Simulation summary

Within DFT (PBEsol), TiNb<sub>2</sub>SiC<sub>4</sub> (space group P3m1, No. 156) is found to have a lowest optical phonon at the zone centre (negative if imaginary) of 85.39 cm⁻¹.
Within rVV10, ordered In<sub>0.6</sub>Al<sub>0.4</sub>P (space group I-4m2, No. 119) (-2% equibiaxial strain in (001)) is found to have a volume of 23.8 Å³/atom.
Within DFT (PBEsol), SrZrPbO5 (space group P-1) is found to have a lowest optical phonon at the zone centre (negative if imaginary) of -46.07 cm⁻¹.
Within rVV10, A15 V3Pt (space group Pm-3n) is found to have a volume of 14.1 Å³/atom. In experiments on it, the volume is 13.95 Å³/atom (diffraction).
Within hybrid DFT (HSE06), CdZnMg<sub>2</sub>Se<sub>4</sub> (space group Cm, No. 8) (+1% equibiaxial strain in (010)) is found to have a calculated smallest direct gap of 2.486 eV.
Within DFT (PBEsol), CaMg2PdPt (space group Cmcm) is found to have a lowest optical phonon at the zone centre (negative if imaginary) of 50.86 cm⁻¹.
Within DFT (PBEsol), MgGa2Se4 (space group P-42m) (remark: doubtful) is found to have a static dielectric constant of 10.1.
ordered Cd<sub>0.25</sub>Zn<sub>0.75</sub>Te (space group Pm, No. 6) (same cell size and shape as MgZn<sub>3</sub>Te<sub>4</sub>) was studied in hybrid DFT (HSE06), where its calculated band gap equals 1.98 eV.
Within TM, Cs2NaInBr6 (space group Fm-3m) is found to have a volume of 33.6 Å³/atom.
MgZr3N (space group Pmmm) (-3.6% uniaxial strain along [100]) was studied in DFT (r2SCAN), where its longest distance from N to its first shell of neighbours equals 2.232 Å and its mean transverse strain equals 0.671 %.
Within DFT (PBEsol), Pb<sub>6</sub>SSe<sub>4</sub>Te (space group P3m1, No. 156) (remark: doubtful: the gap is so narrow that the bands may be inverted) is found to have a hole mass (harmonic mean over directions) of 0.101 m_e.
ilmenite-type ZnGeO<sub>3</sub> was studied in DFT (PBEsol), where its highest zone-centre vibration of the computed cell equals 675.9 cm⁻¹.
Within r²SCAN+rVV10, hexagonal MoTe<sub>2</sub> (-2% equibiaxial strain in (0001)) is found to have a strain normal to the (0001) plane of 1.076 %.
Within DFT (PBEsol), MnP-type PdSi (-2.4% equibiaxial strain in (100)) is found to have a volume of 14.2 Å³/atom. In the lab, unstrained PdSi (Pnma) shows a volume of 14.65 Å³/atom (diffraction).
PdCu4 (space group I4/m) (+2.25% uniaxial strain along [001]) was studied in vdW-DF-C09, where its volume equals 12.1 Å³/atom. Measurements on unstrained PdCu4 (P42/m) find a volume of 12.44 Å³/atom (diffraction).
Pb4Hg2S3Se3 (space group C2/m) was studied in WC, where its calculated band gap equals 0.00 eV.